First-principles data

At the PET-MAD-S 1.6 (machine-learned potential) level, Mo2 N8 Nb1 Ta1 Zr4 [Fmm2, orthorhombic] ((001)-plane biaxial strain: +3%) shows a strain energy of 33.84 meV atom⁻¹ and a mean in-plane stress (negative in compression) of 16.03 GPa.
At the GGA-PBEsol level, spinel Na<sub>2</sub>MoO<sub>4</sub> (-1% strain applied along the [001] axis) shows a calculated band gap E<sub>g</sub> of 4.45 eV. When unstrained Na2MoO4 (Fd-3m) is measured, the optical gap is 4.57 eV (absorption edge from [F(R)hv]^2 plot, UV-Vis diffuse reflectance).
According to MACE-MPA-0 (machine-learned potential), Cd1 Mg2 O4 Zn1 [Cm, monoclinic] has an atomic volume of 13.3 Å^3/atom.
According to GGA-PBE, RuNiSi4 [R-3m] has an enthalpy of formation of -0.30 eV atom⁻¹.
According to GFN1-xTB (tight binding), Co4NiSi10 [C2/m] (+0.8% uniaxial strain along [001]) has an atomic volume of 13.9 Å^3/atom.
At the r²SCAN level, Au1 Sb1 Sn8 [C222, orthorhombic] ((001)-plane biaxial strain: -0.8%) shows a maximum first-shell Au–neighbour separation r<sub>max</sub> of 2.932 Å and an ε<sub>zz</sub> (z normal to the (001) plane) of 0.998 %.
According to GGA-PBE, ordered ZnS<sub>0.5</sub>Se<sub>0.5</sub> [R3m, rhombohedral] (+1.5% strain applied along the [1-100] axis) has a length of lattice vector a of 3.986 Å, a lattice parameter c of 19.30 Å, a D<sub>calc</sub> of 4.582 g/cc, a mean NN distance of 2.389 Å, a shortest Zn–X distance (X in the first shell) of 2.355 Å and a maximum first-shell Zn–neighbour separation r<sub>max</sub> of 2.480 Å.
At the SevenNet-0 (machine-learned potential) level, Au1 Na3 O1 [Pm-3m, cubic] shows a longitudinal wave velocity of the polycrystalline aggregate of 3.557 km/s, a S-wave velocity of the polycrystalline material of 2.055 km/s and a Debye temperature from elastic constants of 250.4 K.
According to GLLB-SC, Ge6 N8 Sr1 [Imm2, orthorhombic] (using the SrSi<sub>6</sub>N<sub>8</sub> cell parameters) has a calculated band gap E<sub>g</sub> of 4.86 eV.
According to GGA-PBEsol, Si5 Sn1 [Imm2, orthorhombic] (at 0.5 gigapascals) has a calculated band gap E<sub>g</sub> of 0.22 eV.
At the HSE level, Ge1 Sc2 Se2 Te2 [I-4m2, tetragonal] shows a calculated band gap E<sub>g</sub> of 1.06 eV.
At the GGA-PBE level, zinc-blende CdSe (+2% biaxial strain in (001), no Poisson relaxation) shows an average electron effective mass of 0.04 m0. In the lab, CdSe (F-43m) shows an electron mass of 0.119 m_e (film, doped, 10.5 nm, 4.2 K, cyclotron resonance).